Computed values

1. Ag₂SiS₃ (Cmc2₁, No. 36): DFT-PBEsol lowest q = 0 optical phonon frequency ν_opt (minus sign if imaginary) 30.59 cm⁻¹, ⟨ε_∞⟩ 7.496, direction-averaged n(0) 2.738
2. Au₃SF₂ (Immm, No. 71): vdW-DF3-opt1 E_f -0.4 eV atom⁻¹
3. Tl₂Al₂SSe₃ (P3m1, No. 156): DFT (LDA) E_f -0.7 eV atom⁻¹
4. Li₄NBr (R3̄m, No. 166): DFT (LDA) E_f -1.0 eV atom⁻¹
5. copper silicide Cu₄Si (I4/m, No. 87): DFT (LDA) elastic tensor component C33 237.4 GPa, elastic tensor component C44 99.58 GPa, Hill-averaged Poisson ratio 0.346, aggregate compressional wave velocity V_P 5.730 km s⁻¹, transverse acoustic velocity v_T in polycrystalline form 2.780 km s⁻¹, θ_D from elastic constants 417.0 K
6. CdI2-type SiS2 (P-3m1), +2.25% uniaxial strain along [11-20], other dimensions held: rev-vdW-DF2 (remark: without LO-TO splitting) maximum zone-center phonon frequency (no LO-TO splitting) 547 cm⁻¹; vs experiment: unstrained SiS2 (bulk chain structure of edge-sharing tetrahedra, Ibam): highest zone-centre phonon 630 cm⁻¹ (Raman)
7. intermetallic WMo₂ (Cmme, No. 67): DFT-PBEsol calculated electronic band gap 0.0 eV
8. molybdenum phosphide Mo₂P₃ (P6̄m2, No. 187): vdW-DF E_f -0.5 eV atom⁻¹
9. plattnerite (lead dioxide), -1.5% strain applied along the [100] axis: r2SCAN+rVV10 (remark: doubtful: the cells may differ in a second way, such as a distortion that only some of them made, so their differences needn't come from the stated change) calculated electronic band gap 0.2 eV; vs experiment: unstrained PbO2 (β, P42/mnm): optical gap 1.7 eV
10. WAlS4 (Cmmm): PET-OMAD-S (machine-learned potential) atomic volume 19 A^3/atom
11. BaSi₄O₉ (C2, No. 5), at the lattice parameters of PbSi₄O₉: evGW@r2SCAN calculated E_g (direct) 8.074 eV
12. SnC₂N₂Se₂ (P1̄, No. 2): DFT (LDA) electron effective mass m* 1.19 m₀
13. sulphur trioxide (SO₃) (P2₁/c, No. 14), (010)-plane biaxial strain: +2%: HSE06+D3(BJ) lowest q = 0 optical phonon frequency ν_opt (minus sign if imaginary) 36.53 cm⁻¹
14. intermetallic Pt₂Cu₅Ni (I4/mmm, No. 139), (100)-plane biaxial strain: -2%: DFT-r2SCAN c 7.219 Å, density 13.11 g/cm^3, average distance from each atom to its closest neighbor 2.540 Å, minimum first-shell distance around Cu 2.540 Å, maximum first-shell bond length around copper 2.648 Å, lattice strain Δd/d_0 of the (100) planes 2.182 %
15. ScYGe₂O₇ (C2, No. 5), (001)-plane biaxial strain: -2.4%: DFT-PBEsol atomic volume 13 A^3/atom
16. Mg₂BaAs₂O₈ (R3̄, No. 148): DFT-PBEsol (remark: without LO-TO splitting) maximum zone-center phonon frequency (no LO-TO splitting) 882 cm⁻¹
17. bixbyite In2O3 (Ia-3), +3% biaxial strain in the (111) plane, other dimensions held: DFT-r2SCAN (remark: without LO-TO splitting) maximum zone-center phonon frequency (no LO-TO splitting) 580 cm⁻¹; vs experiment: unstrained In2O3 (cubic bixbyite, Ia-3): highest zone-centre phonon 628 cm⁻¹ (powder, 300 K, Raman scattering)
18. intermetallic Y₂RuFeZn (Imm2, No. 44): r2SCAN+rVV10 net magnetic moment μ 0.4 Bohr magnetons per atom
19. sodium silver indium selenide Na₂AgInSe₂ (P6̄m2, No. 187): DFT-PBEsol electronic DOS in a window of about ±0.2 eV centered on the Fermi energy 0.146 states/eV per atom, polycrystalline shear modulus in the Voigt-Reuss-Hill approximation 8.21 GPa, Young's modulus (Voigt–Reuss–Hill average) 22.81 GPa, elastic tensor component C11 63.37 GPa, elastic tensor component C12 55.23 GPa, elastic tensor component C13 23.06 GPa
20. barium copper oxide BaCu₂O₂ (I4₁/amd, No. 141), shear strain of +3% between the [100] and [001] directions: DFT-HSE06 lowest q = 0 optical phonon frequency ν_opt (minus sign if imaginary) 59.32 cm⁻¹
21. intermetallic NbAl (Cmcm, No. 63): RPA@r2SCAN E_f -0.3 eV atom⁻¹
22. intermetallic Pd₇Fe (Fm3̄m, No. 225): MACE-MPA-0 (machine-learned potential) aggregate compressional wave velocity V_P 4.743 km s⁻¹, transverse acoustic velocity v_T in polycrystalline form 2.430 km s⁻¹, θ_D from elastic constants 327.4 K
23. intermetallic RuNi₂Cu (P6̄m2, No. 187): DFT-r2SCAN lowest q = 0 optical phonon frequency ν_opt (minus sign if imaginary) 97.32 cm⁻¹
24. AlGaCdSeS₂Te (P1, No. 1): DFT-HSE06 calculated E_g (direct) 2.545 eV